First-principles data

| formula | space group | case | expt. | functional | remark | result |
|---|---|---|---|---|---|---|
| orthorhombic lanthanum iron nitride (La2FeN3) | Immm | neutral nitrogen vacancy, μ_N at the N-rich limit | - | r2SCAN+rVV10 | - | formation energy 0.99 eV |
| hexagonal iron aluminum germanide (Fe3Al2Ge) | P6_3/mmc | (10-10) surface | - | DFT (r2SCAN) | - | work function 4.61 eV |
| Hf2Bi | C2/m | - | - | DFT (r2SCAN) | - | shear modulus 54 GPa; Young's modulus 137 GPa |
| monoclinic lanthanum tantalum oxide (LaTa2O6) | C2/m | - | - | DFT (r2SCAN) | - | shear modulus 65 GPa; Young's modulus 169 GPa |
| Cu2Ga2Te3S | C2 | - | - | DD-r2SCANH with spin-orbit coupling | - | calculated band gap 1.20 eV |
| rhombohedral ScSb3Te6 | R-3m | - | - | r2SCAN+rVV10 | - | formation energy -0.45 eV per atom |
| monoclinic La4Ga2Sn5 intermetallic | P2/m | - | - | DFT (r2SCAN) | - | magnetic moment 0.00 μB per atom |
| monoclinic Hf2Co3Ni4 intermetallic | C2/m | (001) surface | - | DFT (r2SCAN) | on (001), with the saddle 0.32 eV below the gas | barrier to splitting gaseous H2O in r2SCAN 0.00 eV |
| tetragonal Cu2CdSiSe4 | I-42m | - | - | r2SCAN+rVV10 | - | density 5.49 g/cm³; energy above competing phases -1 meV/atom; cohesive energy 3.61 eV/atom |
| tetragonal Hf4PdAg intermetallic | P4/mmm | - | - | DFT (PBEsol) | - | shear modulus 54 GPa; Young's modulus 143 GPa |
| monoclinic Al4GeO8 | C2/m | iron interstitial | - | the study of a defect (r2SCAN, against HSE06's band edges) | - | defect's formation energy in mid-gap, under the growth that favours it 1.74 eV; interstitial's formation energy in mid-gap, from its element 1.62 eV |
| tetragonal SrAu5In intermetallic | I-4m2 | - | - | r2SCAN+rVV10 | - | magnetic moment 0.00 μB per atom |
| orthorhombic barium calcium titanium oxide (BaCaTi2O6) | Amm2 | - | - | r2SCAN+rVV10 | - | shear modulus 62 GPa; Young's modulus 156 GPa |
| orthorhombic lanthanum silver selenide (La2AgSe) | Cmcm | (101) surface | - | DFT (r2SCAN) | - | work function 2.78 eV |
| tetragonal copper gallium aluminum telluride (Cu2GaAlTe4) | I-4 | - | - | the study of doping limits (r2SCAN, against HSE06's band edges) | - | n-type doping limit below the conduction-band bottom 0.76 eV; p-type doping limit above the valence-band top -0.32 eV |
| rhombohedral Bi2AsS | R-3m | - | - | r2SCAN+rVV10 | with most of the surface rearranged | elongation of the equilibrium shape 1; flatness of the equilibrium shape 1.001; mean surface energy of the equilibrium shape 0.23 J/m²; formation energy of a 5 nm particle -0.030 eV per atom |
| orthorhombic SiSe | Cmc2_1 | - | - | DFT (r2SCAN) | - | volume 25.6 Å³ per atom |
| tetragonal LiZrPd6 intermetallic | P4/mmm | (101) surface | - | the study of adsorption in the RPA (on RPBE's orbitals and structures) | - | energy of CO on one atom less that at its best other site, in the RPA 0.35 eV |
| orthorhombic Lu2Co2Al intermetallic | Immm | (013) surface | - | DFT (r2SCAN) | - | work function 3.56 eV |
| triclinic Mn4Fe3Al2 intermetallic | P-1 | (20-1) surface | - | DFT (r2SCAN) | - | work function 4.32 eV |
| scheelite-type NaNdW2O8 | I-4 | - | - | hybrid DFT (HSE06) | - | volume 13.6 Å³ per atom |
| (001) monoclinic NaBaBO3 surface | C2/m | - | - | DFT (r2SCAN) | - | surface energy 0.59 J/m² |
| beta-LiGaO2 | - | - | band gap = 5.6 eV (powder, optical band gap), density = 4.19 g/cm³ (orthorhombic, class 2mm) | hybrid DFT (HSE06) | - | calculated least direct gap 5.09 eV; density 4.18 g/cm³; energy above competing phases -100 meV/atom |
| tetragonal vanadium germanide (V5Ge3) | I4/mcm | - | V5Ge3 (P63/mcm): volume = 14.23 Å³/atom (diffraction) | r2SCAN+rVV10 | - | volume 13.7 Å³ per atom |